The (120) surface of Fe2Co13 in P-1 was studied in r²SCAN, where its workfunction equals 5.08 eV.
BiScO4 in P2/c was studied in r²SCAN, where its average volume per atom equals 12.6 Å³ per atom.
Li₂CN₂ in I4/mmm was studied in r²SCAN, where its average volume per atom equals 11.6 Å³ per atom. Measurements on it find a volume of 11.78 Å³/atom (diffraction).
Within r2SCAN+rVV10, a neutral silver monovacancy in AgCdInS₃ in Cm (Ag-rich) is found to have an E_f of 0.88 eV.
Mg₃CdS₄ in Pmn2₁ was studied in r²SCAN, where its shear modulus μ equals 20 GPa and its Young's modulus (Y) equals 54 GPa.
Na₃GdI₂Br₄ in C2 was studied in r²SCAN, where its calculated energy band gap equals 2.73 eV.
TlIn₉Sn₂ in P6/mmm was studied in r2SCAN+rVV10, where its net magnetic moment μ equals 0.00 Bohr magnetons per atom.
Within r2SCAN+rVV10, SrZrO₃ in Cmcm is found to have an average volume per atom of 13.8 Å³ per atom. As measured, SrZrO3 (Pnma) has a volume of 13.79 Å³/atom (diffraction).
Within r²SCAN, the (321) surface of CaMg12Cd3Te16 in I-43m is found to have a surface energy of 0.51 J/m^2.
Within r²SCAN, Pr2Rh3Ge in R-3m is found to have a K0 of 136 GPa.
Within the study of a defect (r2SCAN, against HSE06's band edges), the gold interstitial in Al₂Si₂O₇ in C2/c is found to have a defect formation energy at mid-gap under the most favorable growth conditions of 4.33 eV and a formation energy of interstitial Au at mid-gap, referenced to elemental Au of 4.33 eV.
The (001) surface plane of W₃GaAl₃Ge₂ in C2 (slab: large) was studied in RPBE, where its ΔE_F (RPBE) equals -1.23 eV.
The fluorine interstitial in zircon (ZrSiO₄) was studied in the study of a defect (r2SCAN, against HSE06's band edges, with one trapped carrier's self-interaction removed), where its defect formation energy at mid-gap under the most favorable growth conditions equals 2.70 eV and its formation energy of interstitial F at mid-gap, referenced to elemental F equals -0.04 eV.
Within r2SCAN+rVV10, K₆BaBr₈ in Fm3̄m is found to have an E_form of -2.06 eV atom⁻¹.
Within r2SCAN+rVV10, Cd₁₁Zn₄IrTe₁₆ in I4̄2m is found to have a K0 of 46 GPa.
tetragonal ZrOS was studied in r²SCAN, where its K0 equals 179 GPa.
Within r²SCAN, Pd₃Sb₂P in Cmc2₁ is found to have a K0 of 116 GPa.
Within r²SCAN, the (131) surface plane of MnFe₄Ge in Cmmm is found to have a surface energy of 1.90 J/m^2.
Within a search for hops corrected in HSE06 (with a learned potential, which alone relaxed some or all structures), Ti3GeO8 in Cmmm (ion: Cu, by: interstitial, directions: 1) (remark: here with no correction for the supercell's size) is found to have a HSE06 migration barrier of interstitial Cu along the lowest-energy path of 0.449 eV.
Within r²SCAN, a dilute solid solution of silicon in Zr₂V₂C₃ in C2/m is found to have an enthalpy of solution of Si substituting for C of 1.77 eV, a heat of solution of silicon on the carbon sublattice at the solubility limit of 3.20 eV and a Si_C defect relaxation volume ΔV_rel of 10.2 Å3.
chalcopyrite BeSnP₂ was studied in r²SCAN, where its average volume per atom equals 19.9 Å³ per atom.
Within HSE06+D3, BiSb₃S₆ in P2₁/m is found to have a calculated energy band gap of 1.60 eV.
A neutral Pd vacancy in La3Pd5Si in Imma (Pd-rich) was studied in r²SCAN, where its E_f equals 1.63 eV.
Within r²SCAN, RuIr in P6̄m2 is found to have an average volume per atom of 13.8 Å³ per atom.
La₂InO₂ in I4/mmm was studied in r²SCAN, where its average volume per atom equals 23.8 Å³ per atom.
The (151) surface plane of Sc₃Sn₇ in Cmmm was studied in r²SCAN, where its surface energy equals 0.66 J/m^2.
The (112̄6) surface plane of LiNbO3-type MgSnO₃ was studied in r²SCAN (remark: may be polar), where its surface energy equals 1.88 J/m^2.
Ba₃Sb₂O in Cmcm was studied in r2SCAN+rVV10, where its net magnetic moment μ equals 0.00 Bohr magnetons per atom.
Within r2SCAN+rVV10, from the Fermi surface, Rh₂CuSb in Fm3̄m is found to have an average plasma frequency of 5.11 eV.
Sr3Ge2B6O16 in P-1 was studied in HSE06, where its calculated energy band gap equals 6.61 eV.
Within HSE06, Ga₂Se₅ in C2 is found to have a calculated Eg^dir of 2.43 eV and a calculated band gap including spin-orbit coupling of 2.09 eV.
Within r²SCAN, CuSi₃₅C₃₆ in P3m1 is found to have a net magnetic moment μ of 0.00 Bohr magnetons per atom.